1. Sr2ZrRuO6 (I4/m), -4.5% biaxial strain in the (001) plane, other dimensions held: r2SCAN spin polarization near the Fermi level -100 %, maximum atom-resolved spin moment 1.438 μ_B, mean in-plane normal stress in the tension-positive convention -21.66 GPa
2. AlIn3Sb4 (#215): WC E_f -0.09 eV per atom
3. C49-TiSi2: PBE density of states N(E) averaged over approximately E_F ± 0.2 eV 0.271 states/eV per atom
4. RhCo (#187): PBE elastic stiffness constant C13 121.5 GPa, elastic stiffness constant C33 406.4 GPa, elastic stiffness constant C44 92.89 GPa, maximum atom-resolved spin moment 1.914 μ_B, Hill-averaged Poisson ratio 0.281, v_L (polycrystal) 5.908 km/s
5. wurtzite MgO (#186): r2SCAN shear modulus (VRH average) 47.64 GPa, Hill Young's modulus E_H 126.7 GPa, elastic stiffness constant C11 208.9 GPa, elastic stiffness constant C12 108.7 GPa, elastic stiffness constant C13 103.3 GPa [experiment: MgO (Fm-3m): shear modulus 131 GPa, Young's modulus 310 GPa (at room temperature, on a single crystal)]
6. GaAl2P3 (#156): GFN1-xTB (tight binding) volume 21.8 Å³ per atom
7. LiAuAgAl (#216): PBEsol a-axis lattice constant 6.289 Å, density 9.047 g/cm3, mean nearest-neighbor separation 2.723 Å
8. CuPtSb (#216): r2SCAN volume 18.9 Å³ per atom
9. LiScO2 (#166): MACE-MPA-0 (machine-learned potential) Debye temperature from elastic wave velocities 674.3 K
10. InB5N6 (#189), at 6 GPa: HSE06@PBE calculated E_g^dir 3.022 eV
11. Cd5S3Se2 (Cm), +3% biaxial strain in the (001) plane: Stillinger-Weber (force field) volume 27.0 Å³ per atom
12. Li2TiWO6 (#83), in the Li2SnWO6 lattice: PBEsol mean nearest-neighbor separation 2.022 Å, mean distance d_avg of the 6 nearest atoms from the Ti site 1.982 Å
13. CsInS2 (I4/mcm): WC m_e* 0.29 m₀
14. K2CrO4 (#63), in the Ag2CrO4 lattice: r2SCAN (remark: without LO-TO splitting) top zone-centre optical mode 1067 cm-1
15. In4Cl3Br (P4/mmm), at 4.5 GPa: PBEsol (remark: doubtful: the gap is so narrow that the bands may be inverted) m_e* 0.06 m₀
16. InBN2 (#115): LDA calculated E_g^dir 0.948 eV
17. Au3Pd (#59): PBE E_f -0.05 eV per atom [experiment: Au3Pd (alloy, Fm-3m): formation enthalpy -32 kJ/mol (298 K, direct reaction calorimetry)]
18. GeZr2O6 (C222): rigid-ion Morse (force field) softest optical mode frequency at q = 0 (negative if unstable) 21.03 cm-1
19. ZrMoN2 (P-6m2): SevenNet-0 (machine-learned potential) E_f -1.00 eV per atom
20. TiSi3O8 (P-4m2), +2% uniaxial strain along [001]: PET-OMat-S (machine-learned potential) volume 19.1 Å³ per atom
21. HfN (#194), starting from the NiAs-type structure: PET-OMAD-S (machine-learned potential) volume 11.8 Å³ per atom [experiment: HfN (Fm-3m): volume 11.53 Å³/atom (diffraction)]
22. SiGeO4 (#65), (001) in-plane biaxial strain of -0.75%: PBEsol a-axis lattice constant 6.017 Å, length of lattice vector b 6.083 Å, cell length c 2.797 Å, density 5.343 g/cm3, mean nearest-neighbor separation 1.802 Å, shortest O–neighbor distance in the first coordination shell 1.783 Å
23. In3GaP4 (#38): PBE softest optical mode frequency at q = 0 (negative if unstable) 53.78 cm-1
24. HfTi2 (#12), -1.2% uniaxial strain parallel to [001]: PBE longest center-to-vertex distance in the Hf coordination polyhedron 3.122 Å, average transverse strain 0.383 %